First-principles data

Experiment gives YVO4 (I41/amd) an optical gap of 4.0 eV (approximate absorption edge). According to HSEsol, YVO4 (I41/amd) has a calculated bandgap of 4.41 eV.

According to PBE, the (110) surface of B2 CoFe (Pm-3m) (4.0 Å film) has a work function of 4.73 eV.

According to PBEsol, a F_O center (next to 1 Si and 2 Sn) in ordered Sn0.75Si0.25O2 (Cmmm) (1 out of 16) has a cell parameter a of 6.704 Å, a length of lattice vector b of 6.539 Å, a cell length c of 6.222 Å, a ⟨d⟩ from the doped site to its 3 NNs of 2.163 Å and a change in average atomic volume of 3.299 %.

In the lab, Co (P63/mmc) shows an ordered moment of 1.71 μB (powder, for Co). According to PBE, hcp Co (P63/mmc) has a density of states N(E) averaged over approximately EF ± 0.2 eV of 0.884 states/eV per atom, an electron spin polarization in an energy window around EF of -66.06 % and a largest local magnetic moment (spin contribution) of 1.723 μB.

At the PBE level, the (10-11) surface of CaZn2As2 (P-3m1) (9.7 Å film) shows an average nearest-neighbor distance of 2.582 Å, a z_max − z_min of the slab's atomic positions of 9.492 Å and a shortest interatomic contact of 2.441 Å.

According to PBEsol, the (010) face of S2TiV (Pmc21) (17.4 Å thick film) has an average nearest-neighbor distance of 2.326 Å, a z_max − z_min of the slab's atomic positions of 16.26 Å and a shortest interatomic contact of 2.262 Å.

At the LDA level, a sheet of 2H epsilon-gallium selenide (layer count 1) (remark: doubtful: it includes the strain energy of another functional's geometry) shows a formation energy per atom of -0.52 eV per atom.

According to PBE, the (10-10) face of ordered Hf0.5Zr0.5 (R-3m) (5.5 Å thick film) has a work function of 3.79 eV.